Simulation summary

| formula | space group | system | theory | remark | result | experiment |
|---|---|---|---|---|---|---|
| PtCuAl2 | P4/mmm | - | SevenNet-0 (machine-learned potential) | without LO-TO splitting | highest zone-center phonon frequency 283 cm-1 | - |
| Zr5CN4 | C2/m | +0.8% (100) biaxial strain | PET-OMat-S (machine-learned potential) | - | volume 12 Å³/atom | - |
| Co2NiCu | Cm | - | r2SCAN meta-GGA | - | net magnetic moment 1.1 μB/atom | - |
| HfZrSi8C10 | Cm | - | DFT (PBE) | - | volume 12 Å³/atom | - |
| hexagonal Na3Sb | - | - | PBE+D3(BJ) | - | volume 28 Å³/atom | volume = 29.48 Å³/atom (diffraction) |
| Cd3Hg3S5Se | P3m1 | -2% biaxial strain in the (0001) plane | PET-OMAD-S (machine-learned potential) | - | volume 25 Å³/atom | - |
| ZnHfO3 | R3c | - | SevenNet-0 (machine-learned potential) | - | bulk modulus 182 GPa | - |
| olivine Mg2SiO4 | - | - | r2SCAN meta-GGA | - | volume 10 Å³/atom | volume = 10.34 Å³/atom (diffraction) |
| IrCo2Ag | P3m1 | - | DFT (PBE) | - | Drude plasma energy (along c) 3.600 eV; resistivity times mean free path, ρλ (mean over directions) 8.626 10⁻¹⁶ Ω m²; resistivity times mean free path, ρλ (in the basal plane) 6.956 10⁻¹⁶ Ω m²; resistivity times mean free path, ρλ (along c) 16.60 10⁻¹⁶ Ω m² | - |
| PbFe2HfO6 | R32 | - | DFT-LDA | - | density of states within about 0.2 eV of the Fermi level 0.625 states/eV per atom; spin polarisation near the Fermi level -42.93 %; largest spin moment on one atom 3.100 μB | - |
| WMoSe4 | P-3m1 | - | HSE06@PBE | - | theoretical band gap 1.3 eV | Mo0.5W0.5Se2 (monolayer, P63/mmc): optical gap = 1.65 eV (monolayer, 12 K, photoluminescence) |
| Ti4MoN5 | R-3m | - | MACE-MPA-0 (machine-learned potential) | - | volume 10 Å³/atom | - |
| TiTaNbN3 | Imm2 | +3.6% biaxial strain parallel to (010), zero out-of-plane strain | DFT (PBEsol) | - | density of states within about 0.2 eV of the Fermi level 0.413 states/eV per atom; energy relative to the unstrained cell 56.77 meV/atom; mean in-plane stress, positive in tension 22.08 GPa | - |
| GaSc4Al2N7 | I4mm | +2.25% (110) biaxial strain | LAK | - | theoretical smallest direct gap 0.982 eV | - |
| ScBiO2Se | I4mm | - | DFT (PBE) | - | volume 17 Å³/atom | - |
| Co4NiSi10 | R-3m | - | DFT (PBE) | - | volume 13 Å³/atom | - |
| filled skutterudite LaFe4P12 | - | -2.4% axial strain in the [111] direction | DFT (PBE) | - | density of states within about 0.4 eV of the Fermi level 0.303 states/eV per atom; energy relative to the unstrained cell 7.298 meV/atom; uniaxial stress, positive in tension -6.867 GPa | - |
| SrHfSb2Te2 | P4mm | - | WC | - | formation energy -0.8 eV/atom | - |
| BaPbZr2O6 | Pmm2 | -1.6% axial strain in the [001] direction | PBE0@PBE | - | theoretical smallest direct gap 5.560 eV | - |
| MgFeSn2H6 | Amm2 | - | DFT (PBEsol) | - | density of states within about 0.2 eV of the Fermi level 0.278 states/eV per atom; spin polarisation near the Fermi level -34.90 %; largest spin moment on one atom 1.590 μB | - |
| fcc Cu | - | - | DFT (PBE) | - | density of states within about 0.2 eV of the Fermi level 0.305 states/eV per atom; mean Fermi velocity 10.88 10⁵ m/s; shear modulus (Hill average) 49.79 GPa; Young's modulus (Hill average) 133.5 GPa; elastic constant C11 173.4 GPa; elastic constant C12 122.0 GPa | shear modulus = 48.3 GPa (293 K, isotropic aggregate), Young's modulus = 117 GPa (hard temper), C11 = 168.4 GPa (single crystal, 300 K, adiabatic), C12 = 122 GPa (fcc) |
| In2GaAsSb2 | P3m1 | at 4.5 GPa | PET-OMat-S+D3(BJ) (machine-learned potential) | without LO-TO splitting | highest zone-center phonon frequency 232 cm-1 | - |
| 4H-ZnS | - | initial space group P63mc | DFT (PBE) | - | energy relative to the R3m (form 1) structure 0.36 meV/atom | - |
| Pb2ZnBr6 | I4/mmm | - | rVV10 | without LO-TO splitting | highest zone-center phonon frequency 189 cm-1 | - |